When a neutral C vacancy (next to 6 Nb) in HfNbAlC in P-3m1 (32-atom cell, from the pure elements) is calculated with GGA-PBE, the formation energy is 3.14 eV.
We ran PBE+D3(BJ) on an ultrathin sheet of 1T-SnSSe (4 layers thick) (remark: doubtful) and found that its ionization potential is 6.35 eV.
When ordered NiGe₀.₅Si₀.₅(010) surface in Pmn2₁ (slab thickness = 10.5 Å) is calculated with GGA-PBEsol, the mean distance to the nearest neighbour is 2.306 Å, the distance between the film's outermost nuclei is 9.697 Å and the shortest distance between two atoms is 2.248 Å.
We ran PBE+D3(BJ) on an ultrathin sheet of Sn₃Ti₂S₁₀ in C2/m (number of layers: 1) and found that its electron affinity is 5.49 eV.
We ran r²SCAN on Zr_Y in rock-salt yttrium mononitride (6.25% Zr doping) and found that its lattice constant a is 4.871 Å, its mean distance from the doped site to its 6 nearest neighbours is 2.330 Å and its change in volume per atom is -1.559 %.
When Va_Ta⁰ in D022 tantalum trialuminide (36-atom supercell, Ta-rich conditions) is calculated with GGA-PBE, the formation energy is 1.81 eV.
When Mg_Sc in ScLa₃Ge₃ in P-6m2 (1/4 substitution) is calculated with r²SCAN, the substitution energy is -0.02 eV.
We ran optB88-vdW on a neutral Te-on-Se antisite in Li2Cu2SeTe in P4mm (24-atom cell, from the pure elements) and found that its formation energy is 0.54 eV.
When a film, in (110) orientation, of Al₂RhRu (thickness ~10 Å, Ti replacing the outermost Al atoms) is calculated with WC, the density of states within about 0.2 eV of the Fermi level is 0.651 states/eV per atom.
When Bi₂In₂Ni₃ in C2/m is calculated with r²SCAN, the shortest distance between two atoms is 2.596 Å.
We ran MS2 on ordered Sb₂Se₀.₅Te₂.₅(010) surface in C2/m (slab thickness = 4.2 Å) and found that its ionization potential is 5.02 eV.
When Au₅Sr in P6/mmm is calculated with PET-OMAD-S (machine-learned potential), the volume is 20.6 Å³/atom. Measurements on it find a volume of 21.10 Å³/atom (diffraction).